We ran HSEsol on Ti$_4$SnTe$_8$ in F$\bar{4}$3m and found that its maximum local spin moment is 0.516 Bohr magnetons. We ran LDA on CrVMoO$_7$ in P$\bar{1}$ and found that its maximum local spin moment is 2.801 Bohr magnetons. When RbMnP in P4/nmm is calculated with r²SCAN, the maximum local spin moment is 2.312 Bohr magnetons. In the lab, it shows an ordered moment of 3.87 μB (powder, for Mn, 12.5 K, neutron diffraction). When Cs$_2$InCrBr$_6$ in Fm$\bar{3}$m is calculated with r²SCAN (remark: not the ground state), the maximum local spin moment is 3.040 Bohr magnetons. When CsTiTeSe in Cc is calculated with r2SCAN+SOC, the maximum local spin moment is 0.897 Bohr magnetons and the largest orbital moment magnitude on any atom is 0.006 Bohr magnetons. When a Pb-for-Ir substitution in Cs$_2$KIrF$_6$ in Fm$\bar{3}$m (1/4 substitution) is calculated with GGA-PBEsol (remark: doubtful: this method may have relaxed the cell to another structure than the given one), the maximum local spin moment is 0.228 Bohr magnetons. We ran WC on CuZnF$_5$ in C2/c (remark: not the ground state; doubtful: the moment doesn't fit the electron count, so bands are partly filled on this k-mesh) and found that its maximum local spin moment is 0.767 Bohr magnetons. We ran r²SCAN on Cs$_2$RhF$_4$Cl$_2$(1 0 0) surface in I4/mmm (13.8 Å thick film) and found that its maximum local spin moment is 0.664 Bohr magnetons.